DFT results

PBEsol run on cerium tin lead oxide (Ce2SnPbO6) (space group No. 146) finished: computed energy band gap = 1.27 eV
LDA run on zirconium titanium oxide (Zr2TiO6) (space group No. 139) finished: computed energy band gap = 1.40 eV
revPBE run on gallium yttrium oxide (GaYO3) (space group No. 167) finished: computed energy band gap = 3.81 eV
PBE run on tantalum niobium nitride (TaNb2N3) (space group No. 12), at 10 GPa finished: computed energy band gap = 0.00 eV
HSE06 run on Ba2ZrTiO6 (space group P4mm) finished: computed energy band gap = 3.93 eV [measured: Ba2ZrTiO6 (alloy, Pm-3m): band gap 3.3 eV (diffuse reflectance)]
RPBE run on TiSiO4 (space group No. 5), +1% biaxial strain in the (001) plane finished: computed energy band gap = 3.83 eV
HSE06@PBE run on ordered GaTe0.25Se0.5S0.25 (space group No. 156) finished: computed energy band gap = 0.94 eV
HSEsol run on ordered AlP0.25As0.75 (space group No. 38), on the lattice of Ga4PAs3 finished: computed energy band gap = 1.98 eV
LDA run on potassium copper fluoride (KCuF3) (space group No. 221) finished: computed energy band gap = 0.00 eV
RPBE run on Nb3Co3Ge2Si (space group No. 174) finished: computed energy band gap = 0.00 eV
PW91 run on cobalt tungsten phosphide (CoWP) (space group No. 62) finished: computed energy band gap = 0.00 eV
HSE06 run on Cs2SiSe3 (space group C2/m), +3.6% shear strain between [001] and [010] finished: computed energy band gap = 3.13 eV
r²SCAN run on hafnium niobium molybdenum silicide (HfNb2MoSi4) (space group No. 47), at 10 GPa finished: computed energy band gap = 0.00 eV
HSE06 run on barium titanium tin oxide (Ba2TiSnO6) (space group No. 123), +2% uniaxial strain along [001], other dimensions held finished: computed energy band gap = 3.70 eV
HSE06@PBE run on MgZnSi2N4 (space group Pc), at 5 GPa finished: computed energy band gap = 5.23 eV
rSCAN run on Sn3S2Se (space group C2/m) finished: computed energy band gap = 0.33 eV
PBE run on tin oxide (SnO2) (space group No. 137) finished: computed energy band gap = 0.86 eV [measured: SnO2 (rutile, P42/mnm): band gap 3.5 eV]
LAK run on ordered Hf0.5Ti0.5O2 (space group No. 166) finished: computed energy band gap = 2.05 eV [measured: Hf0.5Ti0.5O2 (orthorhombic, Pbcn): optical gap 3.42 eV (film, as deposited, indirect allowed transition, XPS Hf:Ti 0.48:0.52, optical absorption)]
TASK run on barium tin oxide (BaSnO2) (space group No. 99) finished: computed energy band gap = 1.35 eV
HSE03 run on ordered Sc0.75In0.25N (space group No. 139) finished: computed energy band gap = 1.36 eV
HSE06 run on HfZrO4 (space group Cmmm), +1.5% biaxial strain in the (001) plane finished: computed energy band gap = 5.09 eV
HSE06 run on tin zinc sulfide (SnZnS2) (space group No. 166), +3% uniaxial strain along [0001] finished: computed energy band gap = 1.89 eV
PBEsol run on NbZrS2Te2, free-standing 2D crystal finished: computed energy band gap = 0.00 eV
HSE06@PBE run on cubic BAs, -0.5% biaxial strain in the (001) plane finished: computed energy band gap = 1.79 eV [measured: unstrained BAs (zincblende, F-43m): band gap 1.82 eV]
GFN1-xTB (tight binding) run on ordered WS1.25Se0.75 (space group No. 8), Cm order with 25% unlike pairs finished: computed energy band gap = 1.55 eV
HSE06@PBE run on ordered Cd0.75Hg0.25Te (space group No. 8), -1.5% biaxial strain in the (010) plane, other dimensions held finished: computed energy band gap = 1.10 eV [measured: Cd0.75Hg0.25Te (alloy, F-43m): optical gap 1.15 eV (film, electrodeposited as x = 0.72, annealed at 300 C with Hg loss, optical absorption)]
HSE06@PBE run on AlSbO4 (space group P3121), -1.5% biaxial strain in the (0001) plane finished: computed energy band gap = 4.44 eV
PBEsol run on Zn4Se3Te (space group Cm) finished: computed energy band gap = 0.84 eV
HSE06 run on PbGeSSe (space group No. 31), +3% shear strain between [001] and [100] finished: computed energy band gap = 0.66 eV
r²SCAN run on KZn4BiO3 (space group P-6m2) finished: computed energy band gap = 0.00 eV
HSE03 run on cubic perovskite BaTiO3, +1% uniaxial strain along [110] finished: computed energy band gap = 2.83 eV [measured: unstrained BaTiO3 (Pm-3m): band gap 3.41 eV (thermal gap from high-temperature equilibrium conductivity (above 600 C), conductivity minimum vs PO2)]
PBE run on GaAl3S6 (space group R3), +1.6% biaxial strain in the (0001) plane, other dimensions held finished: computed energy band gap = 1.72 eV